Simulation summary

* PdV4S8 [P63/mmc, No. 194]: r2SCAN maximum spin moment within an atomic sphere 0.73 μ_B
* GeVSe4 [P2/m]: r2SCAN+rVV10 maximum spin moment within an atomic sphere 1.31 μ_B
* sarrabusite (Pb5Cu(SeO3)4Cl4): r2SCAN+U maximum spin moment within an atomic sphere 0.73 μ_B, altermagnetic stabilisation energy, min E_other − min EAM -8.9 meV per magnetic atom
* Lu3Mn3Ga2Si [P-62m, No. 189]: r2SCAN maximum spin moment within an atomic sphere 3.75 μ_B
* CdFe(SO4)2 [C2/m]: r2SCAN+U maximum spin moment within an atomic sphere 3.46 μ_B
* Ba3Gd2MoO9 [C2/c, No. 15]: r2SCAN maximum spin moment within an atomic sphere 6.80 μ_B, average spin splitting in the highest 1 eV of occupied states 0.022 eV, mean spin splitting ⟨ΔEs⟩ of the empty bands (lowest 1 eV) 0.003 eV, altermagnetic stabilisation energy, min E_other − min EAM 0.0 meV per magnetic atom
* Cs3RbCu2F9 [P-3m1, No. 164]: r2SCAN maximum spin moment within an atomic sphere 0.97 μ_B
* MnPaP2N6 [C2/c, No. 15]: r2SCAN maximum spin moment within an atomic sphere 3.23 μ_B
* SrLaMgRuO6 [Pc, No. 7]: r2SCAN maximum spin moment within an atomic sphere 1.54 μ_B, altermagnetic stabilisation energy, min E_other − min EAM -2.6 meV per magnetic atom
* MnRu4Al3 [P4/mmm, No. 123]: r2SCAN maximum spin moment within an atomic sphere 2.98 μ_B
* α-TiPt: r2SCAN maximum spin moment within an atomic sphere 0.33 μ_B
* SrRu2O6 [P63/mcm, No. 193]: r2SCAN maximum spin moment within an atomic sphere 1.41 μ_B, altermagnetic stabilisation energy, min E_other − min EAM -147 meV per magnetic atom; vs lab value: SrRu2O6 (P-31m): ordered moment = 1.4 μB (for Ru, roughly)